According to r2SCANh, the point defect Ag(Rb)⁰ (site 2 of 2) in Rb₄AgFeF₈ [C2/m] (simulation box of 28 atoms) (remark: not the ground state) has a calculated largest gap near E_F of 0.819 eV, a calculated energy gap between occupied and unoccupied states of 0.819 eV, a net spin magnetisation per cell of 10 μ_B and a maximum local spin moment of 4.036 μ_B.
According to HSE06@PBE, InAlCTe [R3m] has a calculated largest gap near E_F of 1.111 eV and a calculated energy gap between occupied and unoccupied states of 1.111 eV.
According to HSE06@PBE, ordered AuCl₀.₅Br₀.₅ [I4₁md] (ε_biaxial = -2.4%, strain plane (001)) has a calculated largest gap near E_F of 2.857 eV and a calculated energy gap between occupied and unoccupied states of 2.857 eV.
In the lab, ZnS (P63mc) shows a band gap of 3.85 eV (4H). At the LDA level, 4H-ZnS shows a calculated largest gap near E_F of 2.326 eV and a calculated energy gap between occupied and unoccupied states of 2.326 eV.
According to r2SCAN+rVV10, NaH [I4/mmm] (ε_biaxial = +0.5%, strain plane (001)) has a calculated largest gap near E_F of 4.357 eV and a calculated energy gap between occupied and unoccupied states of 4.357 eV.
In the lab, undoped BiSBr (SbSI type, Pnma) shows a band gap of 1.88 eV. According to HSE06@PBE, the point defect Sn(Bi) in demicheleite-(Br) (BiSBr) [Pnma] (1 in every 8 substituted) has a calculated largest gap near E_F of 1.295 eV, a calculated energy gap between occupied and unoccupied states of 0.609 eV, a net spin magnetisation per cell of 0.998 μ_B and a maximum local spin moment of 0.187 μ_B.
At the PBE0 level, the point defect Hf(Ge) in Ge₃N₄ [I4̄3d] (1 in every 12 substituted) shows a calculated largest gap near E_F of 3.855 eV and a calculated energy gap between occupied and unoccupied states of 3.855 eV.
At the HSE06@PBE level, a nanosheet of GeSb₂Se₄ (remark: doubtful: the step to a band edge, which was taken from another method's bands, may not hold here) shows a calculated largest gap near E_F of 0.437 eV and a calculated energy gap between occupied and unoccupied states of 0.437 eV.
According to PBEsol, Al substituting for Si in thortveitite (Sc2Si2O7) [C2/m] (1 in 6) has a calculated largest gap near E_F of 3.952 eV and a calculated energy gap between occupied and unoccupied states of 0.352 eV.
According to PBEsol, a substitutional vanadium impurity at the Sn site (site 1 of 2) in MgCdSn₂O₆ [R3] (1 in every 8 substituted) has a calculated largest gap near E_F of 1.858 eV and a calculated energy gap between occupied and unoccupied states of 0.000 eV.
At the HSE06@PBE level, the point defect S(Se)⁰ in Cd₃SSeTe [Imm2] (simulation box of 30 atoms) (remark: doubtful) shows a calculated largest gap near E_F of 1.220 eV.
Experiment gives YTaO4 (P2/c) an optical gap of 5.1 eV (at an unstated temperature, from absorption and luminescence, on a powder). At the RPBE level, M'-YTaO₄ shows a calculated largest gap near E_F of 4.038 eV and a calculated energy gap between occupied and unoccupied states of 4.038 eV.